Formula & Symmetry & System & Theory & Remark & Result & lab value \\
\hline
Sr3ZnIn & Cmcm & (010) face, 10.8 Å slab & HSE06 & - & density of electronic states g(E) within roughly 0.2 eV on either side of the Fermi level 0.640 states/eV per atom & - \\
K2TeI4 & I4/mmm & - & HSE06 & - & theoretical widest gap in the density of states around E_F 2.402 eV; theoretical energy gap between occupied and unoccupied states 2.402 eV & - \\
PbSi2C3 & P3m1 & neutral C-site vacancy (V_C) (site 4 of 6), pure-element reservoirs, 36-atom supercell & PET-OMat-S (machine-learned potential) & - & E_form 3.25 eV & - \\
CoGa2Al6 & Immm & - & HSE06 & - & density of electronic states g(E) within roughly 0.2 eV on either side of the Fermi level 0.197 states/eV per atom & - \\
In5Sb3S3 & Pmm2 & - & sX-LDA & doubtful: the gap is so narrow that the bands may be crossed or inverted & theoretical VBM–CBM gap 0.12 eV & - \\
VW2GeSi5 & I4mm & - & PET-OMat-S (machine-learned potential) & - & G_VRH 143.8 GPa; Young's modulus E in the Hill approximation 344.2 GPa; C11 320.8 GPa; C12 148.8 GPa; C13 93.57 GPa; C33 391.2 GPa & - \\
Ni2AgCuIn2 & P3m1 & - & BLYP & - & density of electronic states g(E) within roughly 0.2 eV on either side of the Fermi level 0.475 states/eV per atom & - \\
Sb4STe5 & - & neutral Te-site vacancy (V_Te) (site 5 of 5) in a sheet, 20-atom supercell & BLYP & doubtful & ionisation energy 4.32 eV & - \\
ReSTe & P-1 & - & PET-MAD-S 1.6+D3(BJ) (machine-learned potential) & without LO-TO splitting & highest phonon wavenumber at q = 0 (without LO–TO splitting) 388 cm-1 & - \\
W2V2S5Te3 & Pm & neutral S on the W site (S_W) (3-fold site), 24-atom supercell & LDA & - & density of electronic states g(E) within roughly 0.4 eV on either side of the Fermi level 0.386 states/eV per atom & - \\
Cr (chromium) & Im-3m & neutral interstitial O atom (O_i), pure-element reservoirs, 32-atom supercell & r2SCAN+rVV10 & doubtful: it includes the strain energy of another functional's geometry & E_form -0.26 eV & - \\
Sr2Pd2Ga & - & (100)-oriented film, thickness ≈ 10 Å, indices referred to the ordered cell, Eu substituted for the outermost Sr & r²SCAN & - & net spin moment 1.41 Bohr magnetons per atom & - \\
InAlN2 & Cm & neutral In-site vacancy (V_In) (site 2 of 3), 32-atom supercell & HSE06 & - & theoretical widest gap in the density of states around E_F 1.274 eV; theoretical energy gap between occupied and unoccupied states 1.274 eV; total spin moment per cell 3 μ_B; largest local spin magnetic moment μ_spin 0.667 μ_B & Al0.5In0.5N (alloy, wurtzite, P63mc): optical gap = 2.56 eV (film, sputtered on sapphire, degenerate n-type 10^20-10^21 cm-3, Burstein-Moss shifted) \\
Au8Al & I4/mmm & (101) surface, 7.2 Å film & EAM (force field) & - & specific surface energy 1.09 J/m2 & - \\
W4S6TeSe & Pm & - & HSE06+D3(BJ) & - & theoretical VBM–CBM gap 1.32 eV & - \\
TaNi2P2 & P-3m1 & (10-11) face, 13.8 Å slab & r²SCAN & - & density of electronic states g(E) within roughly 0.2 eV on either side of the Fermi level 0.556 states/eV per atom & - \\
Zr2Ta3Ge4 & P21/c & (010) surface, 3.5 Å film & BEEF-vdW & - & density of electronic states g(E) within roughly 0.2 eV on either side of the Fermi level 0.940 states/eV per atom & - \\
In3GaP4 & I2_12_12_1 & Zn substituting for In (Zn_In) (site 3 of 3), 1 in every 12 substituted & r²SCAN & - & a-axis lattice constant 5.737 Å; lattice parameter b 5.756 Å; c 23.13 Å; ⟨d⟩ from the doped site to its 4 NNs 2.389 Å; relative change in volume per atom -1.659 % & - \\
ZnIn2Se4 (zinc indium selenide) & P-42m & - & DD-RSH-CAM & - & theoretical VBM–CBM gap 2.01 eV & ZnIn2Se4 (I-4): band gap = 1.82 eV \\
Y2CoNi4Ge3 & P-4m2 & Al substituting for Ge (Al_Ge) (5-fold site), 1 in every 9 substituted & PBEsol+DMFT & - & largest long-lived d-shell local moment in the paramagnetic state 1.340 μ_B; largest unscreened (instantaneous) d-shell local moment 1.758 μ_B & - \\
BaGa3Al & I4mm & (100) face, 6.8 Å slab & PBEsol & - & density of electronic states g(E) within roughly 0.2 eV on either side of the Fermi level 0.554 states/eV per atom & - \\
CaTiIr2Ge & I-4m2 & neutral Ti vacancy, 25-atom cell & optB88-vdW & - & density of electronic states g(E) within roughly 0.4 eV on either side of the Fermi level 0.620 states/eV per atom & - \\
CsAsH & C2/m & (010) face, 8.5 Å slab & HSE06 & - & ionisation energy 2.83 eV & - \\
Ge5S2SeTe2 & P1 & neutral Ge-site vacancy (V_Ge) (site 4 of 5), pure-element reservoirs, 50-atom supercell & LDA & doubtful: it includes the strain energy of another functional's geometry & E_form 0.06 eV & - \\
K2UO4 (potassium uranate) & I4/mmm & (001) face, 6.6 Å slab & HSE06 & - & CBM depth below vacuum 0.71 eV & - \\
Ni5Ga2Si & I4/mmm & (100) surface, 5.4 Å film & HSE06 & doubtful: it includes the strain energy of another functional's geometry & specific surface energy 1.66 J/m2 & - \\
Ca2V2O7 (calcium pyrovanadate) & C2/m & (110) face, 16.7 Å slab & HISS & - & ionisation energy 8.52 eV & - \\
TiCu2 & - & (10-10) film, about 7 Å thick, with Ir for the outermost Cu & HSE06 & - & theoretical VBM–CBM gap 0.00 eV & - \\
PdZnF6 & R-3 & - & PET-OMat-S+D3(BJ) (machine-learned potential) & - & average volume per atom 12.4 A^3/atom & volume = 12.10 Å³/atom (diffraction) \\
RhAsS & Pmn2_1 & (100) face, 9.1 Å slab & r2SCAN+SOC & - & vacuum work function 5.11 eV & - \\
Ba4P2S & I4_1/amd & neutral Ba-site vacancy (V_Ba), pure-element reservoirs, 28-atom supercell & HSE06 & doubtful: it includes the strain energy of another functional's geometry & E_form 4.77 eV & - \\
WMo & - & (111)-oriented film, thickness ≈ 7 Å, Ru substituted for the outermost W & optB86b-vdW & - & vacuum work function 4.67 eV & - \\